DFT results

| formula | space group | case | method | remark | result | experiment |
|---|---|---|---|---|---|---|
| CdZnS2 | P-4m2 | - | WC | - | theoretical widest gap near the Fermi level 1.471 eV; theoretical gap between filled and empty levels 1.471 eV | - |
| 3R-NbSe$_{2}$ | R3m | 2D slab, 4-layer | PBE+D3(BJ) | - | mean distance to the nearest neighbour 2.595 Å; height between the outermost atoms 22.09 Å; mean spacing of the layers 6.235 Å | - |
| W$_{14}$TaMo | I$\bar{4}$2m | - | GGA-PBEsol | - | density 18.47 g/cm³; mean distance to the nearest neighbour 2.581 Å; lattice constant a 7.134 Å; lattice constant c 10.07 Å; mean distance from Mo to its 14 nearest neighbours 2.923 Å; mean distance from Ta to its 14 nearest neighbours 2.938 Å | - |
| In$_{2}$SeS | C2/m | 2D slab, 1-layer-thick film | PBE+D3(BJ) | - | ionization energy 5.61 eV | - |
| rock-salt PbTe | Fm-3m | (001) surface, 6.4 Å film | GGA-PBEsol | - | surface energy 0.19 J/m² | - |
| thortveitite (Sc$_{2}$Si$_{2}$O$_{7}$) | - | - | GGA-PBEsol | - | lattice constant a 6.486 Å; lattice constant b 8.502 Å; lattice constant c 4.702 Å; density 3.387 g/cm³; mean distance to the nearest neighbour 1.715 Å; β of the conventional cell 102.6 ° | a = 6.503, b = 8.498, c = 4.682 Å (structure refinement, on the paper's own axes), density = 3.39 g/cm³ |
| NiAs-type MgTe | P63/mmc | (10-10) surface, 7.2 Å film | GLLB-SC | - | theoretical band gap 3.34 eV | bulk MgTe (phase not stated): band gap = 3.5 eV (approximate) |
| KTlCl2 | P4/mmm | - | WC | doubtful: it includes the strain energy of another functional's geometry | energy of mixing from KCl and TlCl in the Fm-3m structure -7.685 meV/atom | - |
| MoRu3 | P63/mmc | (0001) surface, 12.9 Å film | GGA-PBEsol | - | density of states within about 0.2 eV of the Fermi level 0.910 states/eV per atom | - |
| TaNb$_{3}$ | Fm$\bar{3}$m | - | GGA-PBE | - | density of states within about 0.4 eV of the Fermi level 1.392 states/eV per atom | - |
| Pb2SeTe | R-3m | (11-20) surface, 8.9 Å film | DFT-LDA | - | ionization energy 4.94 eV | - |
| La3Sc | Imm2 | - | PET-OMat-S (machine-learned potential) | - | formation energy 0.07 eV per atom | - |
| Ta$_{2}$NbN$_{3}$ | Pmc2$_{1}$ | neutral H interstitial (H$_{\mathrm{i}}$), 24-atom simulation cell, with respect to the elemental phases | BLYP | doubtful: it includes the strain energy of another functional's geometry | formation energy 0.92 eV | - |
| SrPbZrRuO$_{6}$ | I$\bar{4}$ | - | GGA-PBEsol | - | density of states within about 0.4 eV of the Fermi level 0.307 states/eV per atom; spin polarisation near the Fermi level -57.61 %; largest spin moment on one atom 1.371 μB; energy of mixing from Sr2ZrRuO6 and Pb2ZrRuO6 in the I4/m structure -1.620 meV/atom | - |
| ZrS$_{2}$ | - | 2D slab | GGA-PBE | - | ionization energy 6.31 eV | - |
| cubic K$_{3}$Sb(110) slab | - | thickness t = 11.6 Å | optB88-vdW | - | electron affinity 1.41 eV | K3Sb (cubic, Fm-3m): electron affinity = 0.9 eV (p-type) |
| In$_{2}$GaP$_{3}$(100) slab | Imm2 | thickness t = 6.1 Å | HSE06@PBE | - | ionization energy 5.66 eV | - |
| Ga$_{2}$AlAs$_{2}$Sb | P3m1 | - | PET-MAD-S 1.6 (machine-learned potential) | - | lowest optical phonon at the zone centre (negative if imaginary) 51.94 cm⁻¹ | - |
| Ga$_{3}$NAs$_{2}$(100) slab | I$\bar{4}$m2 | thickness t = 3.8 Å | RPBE | - | ionization energy 4.49 eV | - |
| Mg3ZnSi4N8 | P1 | - | PBE+D3(BJ) | doubtful: it includes the strain energy of another functional's geometry | energy of mixing from MgSiN2 and ZnSiN2 in the Pna21 structure -1.548 meV/atom | - |
| KCu3O2 | R-3m | neutral Cu interstitial, 24-atom cell, from the pure elements | GGA-PBEsol | - | formation energy 1.12 eV | - |
| KYS$_{2}$(11$\bar{2}$0) slab | R$\bar{3}$m | thickness t = 4.1 Å | GGA-PBEsol | - | electron affinity 2.37 eV | - |
| In$_{3}$Al$_{2}$P$_{4}$Sb(010) slab | Cm | thickness t = 4.1 Å | GGA-PBEsol | - | mean distance to the nearest neighbour 2.418 Å; distance between the film's outermost nuclei 3.545 Å; shortest distance between two atoms 2.294 Å | - |
| SnPb$_{2}$GeSe$_{4}$ | P4/mmm | - | r2SCAN meta-GGA | - | elastic Debye temperature 236.8 K | - |
| CsRbCl$_{2}$ | P4/mmm | Se on the Cl site (Se$_{\mathrm{Cl}}$) (next to 4 Cs and 2 Rb), 1 of 16 replaced | PBEsol+D3 | - | net spin moment of the cell 1 μB; largest spin moment on one atom 0.859 μB | - |
| InGa$_{3}$Se$_{3}$S | P3m1 | neutral Se on the In site (Se$_{\mathrm{In}}$), supercell of 32 atoms | vdW-DF-cx | - | net spin moment of the cell 0.973 μB; largest spin moment on one atom 0.306 μB | - |
| CaCdI4 | P2/m | sheet, 4 layers | PBE+D3(BJ) | - | electron effective mass 0.46 electron masses | - |
| CdCl2-type NiCl$_{2}$ | R$\bar{3}$m | 2D slab, 1-layer-thick film | r²SCAN0 | - | ionization energy 8.97 eV | - |
| CaBe$_{2}$As$_{2}$(11$\bar{2}$0) slab | P$\bar{3}$m1 | thickness t = 5.7 Å | HSE06 hybrid DFT | - | electron affinity 3.21 eV | - |
| SnSi$_{3}$O$_{8}$ | P2/m | N on the O site (N$_{\mathrm{O}}$) (site 4 of 4), 12.5% N-doped | LDA (VWN) | - | theoretical widest gap near the Fermi level 2.098 eV; theoretical gap between filled and empty levels 0.000 eV | - |
| FeSi-type AuBe | - | - | GGA-PBEsol | - | lattice constant a 4.657 Å | a = 4.669 Å (300 K, synchrotron powder XRD) |
| Cs$_{2}$O | R$\bar{3}$m | - | GGA-PBE | - | lattice constant a 4.243 Å; lattice constant c 22.57 Å; density 3.989 g/cm³; mean distance to the nearest neighbour 2.880 Å; shortest distance between two atoms 2.880 Å | a = 4.25, c = 18.967 Å (anti-CdCl2 type), density = 4.65 g/cm³ (hexagonal, 298 K) |